Calculated properties

ZrB (space group Cmcm) by DFT-HSE06 → volume per atom 13.4 Å^3/atom
InNaS2 (space group I-42d) by PET-OMAD-S (machine-learned potential) → volume per atom 26.3 Å^3/atom; vs experiment: InNaS2 (R-3m): volume = 20.76 Å³/atom (diffraction)